Simulation summary

Crystal  Symmetry  Case  Functional  Remark  Result  lab value
C4HClN2S2  P21/c  at 1.5 GPa  PET-OMat-S+D3(BJ) (machine-learned potential)  -  lowest optical phonon frequency at Γ (imaginary shown as negative) 46.10 cm⁻¹  -
ZrW2MoSi4  C2/m  -  rMS-RPBEl  -  average DOS within approximately ±0.2 eV of the Fermi level 0.507 states/eV per atom  -
AgBiTe2 (silver bismuth telluride)  R-3m  initially P-3m1  PBEsol  -  enthalpy of formation -0.14 eV per atom  -
C8H8N2O2  C2/c  -  r2SCAN+D4  -  average electron effective mass 2.16 mₑ  -
Zr2VSSe5  P3m1  -  LDA  doubtful: it includes the strain energy of another functional's geometry  enthalpy of formation -1.17 eV per atom  -
Nb8Si  I4/mmm  -  MACE-MPA-0 (machine-learned potential)  -  lowest optical phonon frequency at Γ (imaginary shown as negative) 88.40 cm⁻¹  -
AuIn2  Pnma  -  PBEsol  -  mean atomic volume 21.8 Å³ per atom  AuIn2 (Fm-3m): volume = 22.91 Å³/atom (diffraction)
K2CoF6  Fm-3m  -  HSE06  -  net spin moment 0.11 μB per atom  -
RbErS2  R-3m  -  SOGGA  -  net spin moment 0.75 μB per atom  -
CdPbCu4O6  Pmm2  -  SevenNet-0 (machine-learned potential)  -  mean atomic volume 13.5 Å³ per atom  -
C6H2B2F2Se4  P-1  -  rVV10  doubtful  hole effective mass m_h* harmonically averaged over directions 1.936 mₑ  -
TlVF8  Amm2  +2% strain applied along the [001] axis  WC  -  hole effective mass m_h* harmonically averaged over directions 1.044 mₑ  -
Sc5Pt4Sn  P4/mmm  -  vdW-DF  -  average DOS within approximately ±0.2 eV of the Fermi level 0.669 states/eV per atom  -
TiMnCo6  P4/mmm  -  MACE-MPA-0 (machine-learned potential)  -  compression modulus 152 GPa  -
ordered K3Zn0.5Cd0.5H5  I-42m  +1% isotropic strain within the (001) plane  HSE06@PBE  -  computed bandgap energy 4.68 eV  -
TeAs2  P-3m1  +1.5% uniaxial strain along [1-100]  MACE-MPA-0+D3(BJ) (machine-learned potential)  -  mean atomic volume 24.4 Å³ per atom  -
ULa2O6  P-3m1  -  r²SCAN  -  average electron effective mass 3.79 mₑ  -
ordered Hf0.5Zr0.5OSe  Pmm2  at 2.5 GPa  vdW-DF-cx  -  mean atomic volume 19.3 Å³ per atom  -
ordered CdS0.8Se0.2  R3m  -  LAK  -  average electron effective mass 0.17 mₑ  -
2H delafossite cuprous aluminate  -  +1.6% strain applied along the [11-20] axis  HSE06  -  computed bandgap energy 3.47 eV  -
MoSi2-type Cr2Al  -  -2% strain applied along the [100] axis  r²SCAN  -  average DOS within approximately ±0.2 eV of the Fermi level 0.776 states/eV per atom; average Fermi velocity 3.043 10⁵ m/s; strain energy per atom 5.106 meV per atom; σ (uniaxial, tension positive) -6.733 GPa  -
Co3Sn2AgIn2  R3m  -  PET-OMat-S (machine-learned potential)  -  Voigt–Reuss–Hill shear modulus 18.21 GPa; VRH-averaged elastic modulus E 50.19 GPa; elastic tensor component C11 156.6 GPa; elastic tensor component C12 77.70 GPa; elastic tensor component C13 58.20 GPa; elastic tensor component C33 53.96 GPa  -
Ta2MoTe3S3  Cm  -  rev-vdW-DF2  -  computed bandgap energy 0.00 eV  -
Fe3GeO4  I-42m  at 1.5 GPa  PBEsol  not the ground state  computed bandgap energy 0.00 eV  -
BaSrFe2O6  P4/mmm  spins up-up-down  SCAN+rVV10  doubtful  energy relative to the FM-initialized state 29.09 meV per Fe atom  -
Pd2Pb3  P63/mmc  -  PET-OMAD-S (machine-learned potential)  -  lowest optical phonon frequency at Γ (imaginary shown as negative) 33.07 cm⁻¹  -
C4H8N2O2Se  P-1  -1.5% uniaxial strain along [010]  r2SCAN+rVV10  doubtful  hole effective mass m_h* harmonically averaged over directions 3.351 mₑ  -
YMn2Co2  I4/mmm  -  MACE-MPA-0 (machine-learned potential)  not the ground state  Voigt–Reuss–Hill shear modulus 42.23 GPa; VRH-averaged elastic modulus E 107.6 GPa; elastic tensor component C11 118.3 GPa; elastic tensor component C12 54.29 GPa; elastic tensor component C13 64.44 GPa; elastic tensor component C33 112.8 GPa  -
Cs4RbAuO2Te  P4/mmm  -  r²SCAN  -  density 4.701 g/cm3; nearest-neighbor distance averaged over all atoms 2.753 angstrom; a-axis lattice constant 6.008 angstrom; lattice parameter c 9.528 angstrom; mean Te-site bond distance (CN = 12) 4.045 angstrom  -
ordered Pb2SnSe2.5Te0.5  P3m1  -  PBEsol  -  Voigt–Reuss–Hill shear modulus 29.71 GPa; VRH-averaged elastic modulus E 74.70 GPa; elastic tensor component C11 89.37 GPa; elastic tensor component C12 24.77 GPa; elastic tensor component C13 39.81 GPa; elastic tensor component C33 73.68 GPa  -
C6F4I2  P21/c  at 1 GPa  rVV10  -  mean atomic volume 16.2 Å³ per atom  C6F4I2 (P21/c) at ambient pressure: volume = 17.39 Å³/atom (180 K, diffraction)
CeNF  R-3m  +3.6% [1-100]/[0001] shear strain  HSE06  -  computed E_g^dir 2.254 eV; strain energy per atom 4.242 meV per atom; shear stress 2.655 GPa  -